Calculated properties

| Crystal | Space group | Case | Functional | Remark | Result | expt. |
|---|---|---|---|---|---|---|
| strontium lanthanum iron carbide (Sr3LaFe4C4) | I4mm | on the lattice of Ca3LaFe4C4 | PBEsol | without LO-TO splitting | top zone-centre optical mode 630 cm^-1 | - |
| aluminum phosphide | P4_2/mnm | - | PET-OMat-S (machine-learned potential) | - | atomic volume 22 Å³/atom | - |
| Fe-Ga compound Fe7Ga | Fm-3m | - | PBEsol | doubtful: the cell isn't fully relaxed | atomic volume 11 Å³/atom | - |
| CrGe | P213 | +1.5% biaxial strain in the (001) plane, other dimensions held | rev-vdW-DF2 | - | electronic DOS in a window of about ±0.2 eV centered on the Fermi energy 1.022 states/eV per atom; electron spin polarization in an energy window around E_F 39.89 %; max. atomic spin moment m_s 1.087 Bohr magnetons | - |
| TiMoPtAl | Pmmm | - | SevenNet-0 (machine-learned potential) | - | lowest zone-center optical phonon frequency (negative if imaginary) 93.24 cm^-1 | - |
| RbK2OBr | P4/mmm | - | DD-RSH-CAM | - | calculated band gap 3.5 eV | - |
| Pt-Ir-Ni-Al compound PtIrNi2Al4 | Pmm2 | - | AM05 | - | formation energy -0.8 eV per atom | - |
| Hf-V-W compound HfVW | P4/nmm | - | r2SCAN | - | phonon-induced electrical resistivity parallel to the basal plane at room temperature 35.40 μΩ·cm; 300 K lattice-scattering resistivity along c 87.81 μΩ·cm; EPC constant λ 1.047; electron mean free path at room temperature 2.355 nm | - |
| Ga2In2PSb3 | Cm | - | r2SCAN | - | formation energy -0.3 eV per atom | - |
| Rb4HIBr2 | P2/m | - | r2SCAN | - | formation energy -1.5 eV per atom | - |
| TlGeI3 | R-3 | - | r2SCAN | - | lowest zone-center optical phonon frequency (negative if imaginary) 14.12 cm^-1 | - |
| Sn2GeSi5 | P3m1 | - | PBEsol | - | bulk elastic modulus 71 GPa | - |
| La2MgSiO6 | I4/m | +2.4% biaxial strain in the (001) plane | PBEsol | - | energy difference ΔE with respect to the unstrained lattice 12.83 meV per atom; avg. in-plane stress (+ = tension) 7.466 GPa | - |
| InScSb2S6 | R3m | +3% biaxial strain in the (0001) plane | r2SCAN+rVV10 | without LO-TO splitting | top zone-centre optical mode 310 cm^-1 | - |
| cubic barium zirconate | Pm-3m | - | r2SCAN | without LO-TO splitting | top zone-centre optical mode 495 cm^-1 | highest zone-centre phonon 516 cm⁻¹ (cubic perovskite, single crystal, infrared reflectivity with Kramers-Kronig analysis) |
| titanium oxide (Ti6O) | P-31m | +2% biaxial strain in the (11-20) plane | SevenNet-l3i5 (machine-learned potential) | - | atomic volume 16 Å³/atom | unstrained Ti6O (P-31m): volume 15.43 Å³/atom (diffraction) |
| tungsten trioxide | P4/nmm | - | HSE06 | - | atomic volume 14 Å³/atom | volume 13.83 Å³/atom (diffraction) |
| silica | P-3m1 | - | HSE06+D3(BJ) | without LO-TO splitting | top zone-centre optical mode 879 cm^-1 | SiO2 (P42/mnm): highest zone-centre phonon 966.2 cm⁻¹ (Raman) |
| ZnBe3SeTe3 | Pm | +2% biaxial strain in the (100) plane | HISS+SOC | without LO-TO splitting | top zone-centre optical mode 522 cm^-1 | - |
| antifluorite lithium telluride | Fm-3m | -1.5% biaxial strain in the (001) plane, other dimensions held | r2SCAN | - | energy difference ΔE with respect to the unstrained lattice 2.152 meV per atom; avg. in-plane stress (+ = tension) -1.029 GPa | - |
| antiperovskite SnCa3O | - | -0.75% biaxial strain in the (111) plane | HSE06 | - | lowest zone-center optical phonon frequency (negative if imaginary) 112.5 cm^-1 | - |
| sodium scandium telluride (NaScTe2) | P-3m1 | - | MS2 | - | formation energy -1.3 eV per atom | - |
| magnesium platinum silicide (Mg2PtSi) | P6_3/mmc | - | PBEsol | - | phonon-induced electrical resistivity parallel to the basal plane at room temperature 9.569 μΩ·cm; 300 K lattice-scattering resistivity along c 65.53 μΩ·cm; EPC constant λ 0.283; electron mean free path at room temperature 15.28 nm | - |
| Ta-Pt compound TaPt | P4/nmm | - | PBEsol | - | bulk resistivity at room temperature 15 μΩ·cm | - |